{"formula": "LT-LiCoO2", "xc": "r2SCAN", "heat of formation [eV/atom]": -1.75, "experiment": "LiCoO2 (R-3m): formation enthalpy = -679.6 kJ/mol (powder, 300 K)"}
{"formula": "PrNi2Si2", "sg": "I4/mmm", "xc": "r2SCAN", "heat of formation [eV/atom]": -0.80}
{"formula": "monoclinic Sc2Si4O11", "sg": "No. 15", "xc": "r2SCAN", "heat of formation [eV/atom]": -3.26}
{"formula": "KBa2CrNbReO9", "sg": "P63mc", "xc": "r2SCAN", "heat of formation [eV/atom]": -2.64}
{"formula": "cubic Dy3PbB", "sg": "No. 221", "xc": "r2SCAN", "heat of formation [eV/atom]": -0.55}
{"formula": "trigonal Ga3Ge2As3H4Cl4", "sg": "No. 156", "xc": "r²SCAN+rVV10", "heat of formation [eV/atom]": -0.51}
{"formula": "orthorhombic RaTaNbSe4", "sg": "No. 57", "xc": "HSE06", "heat of formation [eV/atom]": -1.31}
{"formula": "monoclinic Zn5Sn3VN9", "sg": "No. 4", "xc": "r2SCAN", "heat of formation [eV/atom]": -0.25}
{"formula": "rhombohedral BaIn2Se2", "sg": "No. 166", "xc": "rev-vdW-DF2", "heat of formation [eV/atom]": -1.03}
{"formula": "hexagonal ordered GeTe0.75Se0.25", "sg": "No. 186", "xc": "r²SCAN+rVV10", "heat of formation [eV/atom]": -0.10}
{"formula": "orthorhombic LiC5", "sg": "No. 65", "xc": "r2SCAN", "heat of formation [eV/atom]": 0.00}
{"formula": "rhombohedral K2BaBi2", "sg": "No. 166", "xc": "HSE06+D3", "heat of formation [eV/atom]": -0.68}
{"formula": "cubic Li2CuSn", "sg": "No. 216", "xc": "r2SCAN", "heat of formation [eV/atom]": -0.33}
{"formula": "triclinic CaIr4Sn2Sb10", "sg": "No. 1", "xc": "r²SCAN+rVV10", "heat of formation [eV/atom]": -0.46}
{"formula": "orthorhombic SrCdO2", "sg": "No. 62", "xc": "r2SCAN", "heat of formation [eV/atom]": -2.13}
{"formula": "Sr2GeMoO6", "sg": "P4/mmm", "xc": "r²SCAN+rVV10", "heat of formation [eV/atom]": -2.60}